Calculated properties

| crystal | symmetry | case | theory | remark | result | measured |
|---|---|---|---|---|---|---|
| Ba₂PbTi₃O₉ | P3m1, no. 156 | - | DFT-PBE | doubtful: the cell and its end members may not have kept one structure | energy of mixing ΔE_mix (reference states: BaTiO₃ and PbTiO₃, both in space group R3m) 2.053 meV per atom | - |
| WTa2 | Fmmm | (010) surface, 4.6 Å film | EAM (force field) | - | surface energy per unit area 2.1 J m⁻² | - |
| (010) CrFeAs₂ surface | Pmc2₁, no. 26 | t_film = 18.1 Å | SevenNet-l3i5 (machine-learned potential) | - | surface energy per unit area 1.8 J m⁻² | - |
| HfZrVN₃ | P3m1, no. 156 | - | DFT-PBEsol | doubtful: the cell's symmetry or starting geometry may have kept it from a lower structure | DOS within ~0.4 eV of E_F 0.545 states/eV per atom | - |
| aluminum antimonide | P3m1, no. 156 | Ti_Al, 1 out of 18 | DFT-PBEsol | - | net spin magnetisation per cell 0.998 μ_B; maximum local spin moment 0.807 μ_B | - |
| MgPb | Pmma, no. 51 | - | PBE+D3(BJ) | doubtful | DOS within ~0.2 eV of E_F 0.378 states/eV per atom | - |
| Al₄PSbAs₂ | Cm, no. 8 | - | PET-MAD-S 1.6 (machine-learned potential) | - | polycrystalline P-wave velocity 5.660 km/s; isotropic aggregate V_S 3.235 km/s; Debye characteristic temperature from elastic data 371.8 K | - |
| FeB-type TiSi | Pnma | (001) surface, 10.0 Å film | WC | - | workfunction 4.1 eV | - |
| CaCo₂As₂ | I4/mmm, no. 139 | Ge_As, with 25% germanium | DFT-PBEsol | - | DOS within ~0.4 eV of E_F 0.687 states/eV per atom; net spin magnetisation per cell 2.062 μ_B; maximum local spin moment 0.525 μ_B | - |
| hexagonal molybdenum ditelluride | - | atomically thin sheet, 3-layer | vdW-DF-cx | - | theoretical energy gap 0.9 eV | MoTe2 (P63/mmc): optical gap 1.1 eV (nanostructure, 1 layer, absorption spectrum) |
| (110) Fe₂CoNi₂ surface | I4/mmm, no. 139 | t_film = 5.2 Å | DFT-PBEsol | - | mean distance to the closest neighbouring atom 2.433 angstrom; slab thickness between the outermost nuclei 3.588 angstrom; separation of the closest pair of atoms 2.411 angstrom | - |
| (11-20) ScInN₂ surface | P3m1, no. 156 | t_film = 5.3 Å | DFT (LDA) | - | ionization potential (IP) 4.6 eV | - |
| SrCaBr4 | R-3m | (11-20) surface, 5.2 Å film | RPBE | - | E_vac − E_CBM 2.1 eV | - |
| (11-20) HgSnCO surface | R3m, no. 160 | t_film = 7.2 Å | r2SCANh | - | E_vac − E_CBM 4.4 eV | - |
| (11-20) Al₂CTe surface | R3m, no. 160 | t_film = 7.2 Å | PET-OMat-S (machine-learned potential) | - | surface energy per unit area 0.4 J m⁻² | - |
| TiS2 | I41/amd | neutral Ti vacancy, 24-atom cell, S-rich | DFT-PBE | doubtful: it includes the strain energy of another functional's geometry | defect formation enthalpy ΔH_f 3.4 eV | - |
| Pt2STe | R3m | sheet, 1 layer | PBE+D3(BJ) | - | DOS within ~0.2 eV of E_F 0.570 states/eV per atom | - |
| cobalt disilicide | - | slab cut parallel to the (111) plane, thickness of about 9 Å, with substitution of the outermost Si by Ti | DFT-PBEsol | - | DOS within ~0.2 eV of E_F 0.862 states/eV per atom | - |
| (001) pyrite-type CdS₂ surface | Pa-3, no. 205 | t_film = 15.7 Å | DFT-PBEsol | doubtful: the k-points may have missed a band edge, or a crossing of bands | E_vac − E_CBM 3.8 eV | - |
| K₃B₂Ta₂NbO₁₂ | Amm2, no. 38 | V_O× (site 4 of 7), 40-atom simulation cell | DFT-PBEsol | - | net spin magnetisation per cell 1.926 μ_B | - |
| Cu₃Sn | - | slab cut parallel to the (0001) plane, thickness of about 9 Å, with substitution of the outermost Sn by Ga | DFT-PBEsol | doubtful | DOS within ~0.2 eV of E_F 0.459 states/eV per atom | - |
| CuPt-ordered GaAlAs₂ | - | V_Ga×, supercell size: 28 atoms, reference: pure elements | DFT-PBE | doubtful: it includes the strain energy of another functional's geometry | defect formation enthalpy ΔH_f 3.3 eV | - |
| (11-20) NiMoP₂ surface | P6₃/mmc, no. 194 | t_film = 5.0 Å | DFT-r2SCAN | - | DOS within ~0.2 eV of E_F 0.370 states/eV per atom | - |
| (001) Ta₂WSi₆ surface | C222, no. 21 | t_film = 6.5 Å | DFT-PBEsol | - | mean distance to the closest neighbouring atom 2.561 angstrom; slab thickness between the outermost nuclei 4.477 angstrom; separation of the closest pair of atoms 2.522 angstrom | - |
| Mn₃Fe₃Co₂ | P-4m2, no. 115 | vanadium-for-manganese substitution (next to 4 Fe and 4 Mn), 1 out of 12 | DFT-PBEsol | doubtful | a 3.966 angstrom; cell length c 5.621 angstrom; average distance from the dopant site to its 8 nearest neighbors 2.439 angstrom; volume change per atom 0.724 % | - |
| HfSSe | R3m | sheet, 1 layer | PBE+D3(BJ) | - | formation energy per atom -1.2 eV/atom | - |
| cadmoselite (cadmium selenide) | - | (10-10) face, t_film = 7.5 Å | DFT-PBEsol | - | surface energy per unit area 0.3 J m⁻² | - |
| (100) Sn₇S₂Se₅ surface | C2/m, no. 12 | t_film = 8.4 Å | DFT-r2SCAN | - | ionization potential (IP) 4.6 eV | - |
| manganese diboride | P6/mmm, no. 191 | Mn_B×, supercell size: 24 atoms, chemical potential limit: Mn-rich | DFT-PBE | doubtful: it includes the strain energy of another functional's geometry | defect formation enthalpy ΔH_f 3.5 eV | - |
| SnGeBi₄Se₈ | Cm, no. 8 | atomically thin sheet, 1-layer | r2SCAN+D3(BJ) | - | mean distance to the closest neighbouring atom 2.816 angstrom; thickness t measured between outermost atomic centres 10.88 angstrom; a 4.084 angstrom; b-axis lattice constant 7.073 angstrom | - |
| (100) TiNbO₄ surface | I-4m2, no. 119 | t_film = 5.9 Å | DFT-PBEsol | doubtful: it includes the strain energy of another functional's geometry | surface energy per unit area 0.8 J m⁻² | - |
| In₃Ga₄AlN₈ | Pm, no. 6 | - | PET-OMat-S (machine-learned potential) | - | formation energy per atom -0.4 eV/atom | - |